Simulation summary

Calculations on MoVP2I2 (space group P-6m2) with LDA (remark: doubtful) yield a volume of 21.7 Å³ per atom. In experiments on In2O3 (R-3c), the volume is 12.61 Å³/atom (diffraction). Calculations on indium oxide (space group R3m) with PBEsol yield a volume of 13.5 Å³ per atom. Calculations on Al4Cu3Ni (space group Pmmm) (uniaxial strain ε = +3.6% along [100]) with PBEsol yield a volume of 12.6 Å³ per atom. Calculations on Sc2AsPO8 (space group I-4m2) (-1.5% equibiaxial strain in (001)) with r²SCAN yield a volume of 10.9 Å³ per atom.